Na2CoGaO4 (010) (C2/m), 5.9 Å thick; HSE06; theoretical band gap: 3.00 eV
SnGeSeTe (R3m); HSE06@PBE; theoretical band gap: 0.63 eV
zinc-blende GaP (F-43m), (110) surface, 7.7 Å film; HSE06@PBE; theoretical band gap: 1.88 eV [expt.: bulk GaP (zinc blende, F-43m): band gap = 2.34 eV (10 K)]
WMoTe4 (Cm); RPBE; theoretical band gap: 0.86 eV
InGaNAs (11-20) (P3m1), 7.4 Å thick; PBEsol; theoretical band gap: 0.32 eV
NbN (110) (I41md), 7.2 Å thick; PBEsol (remark: doubtful: the gap is so narrow that the bands may be crossed or inverted); theoretical band gap: 0.10 eV [expt.: bulk NbN (phase not stated): band gap = 0 eV (a metal, no gap)]
γ-LiAlO2; r2SCAN; theoretical band gap: 5.46 eV
WS2 (P63/mmc), isolated sheet, 3-layer; RPBE; theoretical band gap: 1.21 eV [expt.: WS2 (2H monolayer, P63/mmc): optical gap = 2.02 eV (monolayer, film, 80 K, photoluminescence)]
HfSnO4 (Cmmm), (100) surface, 13.4 Å film; LDA; theoretical band gap: 1.60 eV
hexagonal ZnTe (P63mc); HSE06@PBE; theoretical band gap: 2.27 eV [expt.: ZnTe (P63mc): band gap = 2.3 eV (nanostructure, micro-photoluminescence of single nanowires at room temperature)]
Ta2WMoAl12 (Pmmm); AM05; theoretical band gap: 0.00 eV
Mg2SSe (R3m); r2SCAN; theoretical band gap: 3.24 eV
Ga2SeS (P3m1), isolated sheet, 2-layer; GLLB-SC; theoretical band gap: 2.95 eV
Al5InP6 (Cm); HSE06; theoretical band gap: 2.29 eV
Ga2AlSb3 (I-4m2), (100) surface, 6.6 Å film; r2SCAN; theoretical band gap: 0.29 eV
HfSi4C5 (Imm2); PBE; theoretical band gap: 0.81 eV
CsCl-type LaHg (Pm-3m); PBE; theoretical band gap: 0.00 eV
VBr3 (R-3), sheet, 2 layers; rev-vdW-DF2; theoretical band gap: 0.00 eV
α-quartz GeO2; rSCAN; theoretical band gap: 4.06 eV [expt.: band gap = 6.6 eV (hexagonal, quartz type)]
PdAl2, (111) film, about 14 Å thick, with Sc for the outermost Al; rev-vdW-DF2; theoretical band gap: 0.00 eV
α-SnS (010), 8.0 Å thick; optB86b-vdW; theoretical band gap: 1.03 eV [expt.: bulk SnS (Pnma): band gap = 1.08 eV (300 K, optical absorption)]
ZrS2 (P21/c), (001) surface, 9.3 Å film; PBE; theoretical band gap: 1.05 eV [expt.: bulk ZrS2 (P-3m1): band gap = 1.82 eV]
4H-ZnS (11-20) (P63mc), 5.8 Å thick; PBE; theoretical band gap: 2.62 eV [expt.: bulk ZnS (4H, P63mc): band gap = 3.85 eV]
InAlGa2As2Sb2 (Pm); mBJ; theoretical band gap: 0.69 eV